{"formula": "trigonal vanadium diselenide", "sg": "#164", "case": "two-dimensional (2D) nanosheet, thickness of 5 layers", "xc": "r²SCAN+rVV10", "work function [eV]": 5.2, "observed": "VSe2 (P-3m1): work function 5 eV (film, 1 layer, 300 K, synchrotron photoemission)"}